Calculated properties

## zinc-blende ZnS (space group F-43m)
DFT (PBE) results
cell volume per atom: 20.1 Å3/atom
expt.: volume = 19.84 Å³/atom (diffraction)

## Co-Ag-Cu compound CoAgCu2 (space group Pmm2), +1.6% uniaxial strain along [001]
EAM (force field) results
cell volume per atom: 13.4 Å3/atom

## scandium chromium tin carbide (ScCr5Sn2C2) (space group I4/mmm)
DFT (PBE) results
cell volume per atom: 13.7 Å3/atom

## cobalt nickel silicide (Co2Ni3Si10) (space group I4/mmm), at 6 GPa
WC results
cell volume per atom: 12.4 Å3/atom

## nickel aluminum carbide (Ni12Al4C) (space group P4/mmm)
DFT (PBE) results
cell volume per atom: 11.1 Å3/atom

## ordered Sn0.4Si0.1Ge0.5 (space group Imm2), -1.5% biaxial strain in the (001) plane
DFT-LDA results
cell volume per atom: 25.4 Å3/atom

## RuIr3O8 (space group R-3)
SevenNet-0 (machine-learned potential) results
cell volume per atom: 10.0 Å3/atom

## scandium aluminum oxide (ScAl3O6) (space group P-3m1), -3% biaxial strain in the (0001) plane
rigid-ion Morse (force field) results
cell volume per atom: 9.2 Å3/atom

## Fe-Co-Pt-Cu compound Fe5CoPtCu (space group P4/mmm)
SevenNet-0 (machine-learned potential) results
cell volume per atom: 12.4 Å3/atom

## Nb4AlCN4 (space group R3m), at 7.5 GPa
DFT (PBE) results
cell volume per atom: 10.3 Å3/atom

## HfTaNbC3 (space group P-3m1), P-3m1 order with 33% unlike pairs
PET-OMat-S (machine-learned potential) results
cell volume per atom: 11.7 Å3/atom

## Cs2CuSbF6 (space group P4/mmm), at 2.5 GPa
PBE+D3(BJ) results
cell volume per atom: 18.2 Å3/atom

## Ti-Zn compound TiZn2 (space group Fd-3m), started as R32
DFT (PBEsol) results
cell volume per atom: 14.5 Å3/atom
expt.: TiZn2 (P63/mmc): volume = 15.19 Å³/atom (diffraction)

## Mn-Fe-Co compound MnFeCo2 (space group Imm2), +1.2% biaxial strain in the (001) plane
DFT (PBEsol) results
cell volume per atom: 11.3 Å3/atom

## ordered Si0.5Ge0.5 (space group Pmma)
DFT (PBEsol) results
cell volume per atom: 21.4 Å3/atom

## nickel gold oxide (NiAu2O4) (space group I41/a), +1% biaxial strain in the (001) plane
DFT (PBE) results
cell volume per atom: 12.4 Å3/atom

## ScSbSe2Te (space group P2/m)
PET-MAD-S 1.6+D3(BJ) (machine-learned potential) results
cell volume per atom: 27.4 Å3/atom

## Zn2SnSe2Te (space group P3m1), at 1.5 GPa
WC results
cell volume per atom: 22.3 Å3/atom

## niobium tin sulfide (Nb3SnS8) (space group R3m)
PBE+D3(BJ) results
cell volume per atom: 19.5 Å3/atom

## Pt2Ni2GeSi3 (space group Pm), +1.6% biaxial strain in the (001) plane
DFT (PBEsol) results
cell volume per atom: 13.9 Å3/atom

## Zr3Si3N8 (space group R3), -1.5% biaxial strain in the (0001) plane
MACE-MPA-0 (machine-learned potential) results
cell volume per atom: 11.7 Å3/atom

## ZrSi4C3Ge2 (space group P3m1)
MACE-MPA-0 (machine-learned potential) results
cell volume per atom: 14.5 Å3/atom

## tungsten aluminum nitride (WAl3N2) (space group Imm2)
LAK results
cell volume per atom: 11.4 Å3/atom

## hafnium vanadium nitride (HfV4N5) (space group I4/m)
r2SCAN meta-GGA results
cell volume per atom: 9.4 Å3/atom